wolframite-type FeO4V in P2/c | r2SCAN+U | maximum atomic magnetic moment μ_max: 3.91 μB | saturation magnetisation μ_0M_s: 0.00 T | energy change from FM to the most stable non-FM ordering: -28 meV per magnetic atom [experimental value: FeO4V (P-1): ordered moment = 4.51 μB (for Fe, the largest of three sites, along the ellipse's major axis, at 2 K, by neutron diffraction)]
Ca3Cl2Cu2O4 in I4/mmm | r²SCAN | maximum atomic magnetic moment μ_max: 0.49 μB | saturation magnetisation μ_0M_s: 0.00 T | energy change from FM to the most stable non-FM ordering: -63 meV per magnetic atom
Co2Fe2MnV in P3m1 | GGA-PBE | maximum atomic magnetic moment μ_max: 2.27 μB | saturation magnetisation μ_0M_s: 1.39 T | absolute DOS spin polarization at E_F: 56 %
FePSr in P4/nmm | r2SCAN+rVV10 | maximum atomic magnetic moment μ_max: 2.36 μB | saturation magnetisation μ_0M_s: 0.00 T | absolute DOS spin polarization at E_F: 0.0 % | energy change from FM to the most stable non-FM ordering: -130 meV per magnetic atom
CrInO3 in R-3 | r2SCAN+U+rVV10 (remark: the magnetic order is undecided) | maximum atomic magnetic moment μ_max: 2.46 μB | saturation magnetisation μ_0M_s: 0.63 T | energy change from FM to the most stable non-FM ordering: 0.0 meV per magnetic atom [experimental value: CrInO3 (Pnma): ordered moment = 2.5 μB (for Cr, 1.5 K, neutron powder diffraction)]
InSc2 in P63/mmc | r²SCAN | maximum atomic magnetic moment μ_max: 0.42 μB | saturation magnetisation μ_0M_s: 0.16 T | absolute DOS spin polarization at E_F: 81 %
N2SrTa in P63/mmc | r²SCAN (remark: the magnetic order is undecided) | maximum atomic magnetic moment μ_max: 0.20 μB | saturation magnetisation μ_0M_s: 0.12 T | absolute DOS spin polarization at E_F: 32 % | energy change from FM to the most stable non-FM ordering: 2.2 meV per magnetic atom
AgCrGeS4 in Imma | r²SCAN | maximum atomic magnetic moment μ_max: 2.72 μB | saturation magnetisation μ_0M_s: 0.00 T | energy change from FM to the most stable non-FM ordering: -19 meV per magnetic atom
As2Cs3Tl3 in R-3m | r2SCAN+rVV10 | maximum atomic magnetic moment μ_max: 0.66 μB | saturation magnetisation μ_0M_s: 0.08 T | absolute DOS spin polarization at E_F: 64 % | energy change from FM to the most stable non-FM ordering: 4 meV per magnetic atom
LiMnSb in P4/nmm | r2SCAN+rVV10 | maximum atomic magnetic moment μ_max: 4.21 μB | saturation magnetisation μ_0M_s: 0.00 T | energy change from FM to the most stable non-FM ordering: -305 meV per magnetic atom
BPt2Tc2 in P3m1 | r2SCANh | maximum atomic magnetic moment μ_max: 0.24 μB | saturation magnetisation μ_0M_s: 0.10 T
MoNbTi6 in R-3m | r²SCAN (remark: the magnetic order is undecided) | maximum atomic magnetic moment μ_max: 0.82 μB | saturation magnetisation μ_0M_s: 0.00 T | absolute DOS spin polarization at E_F: 0.0 %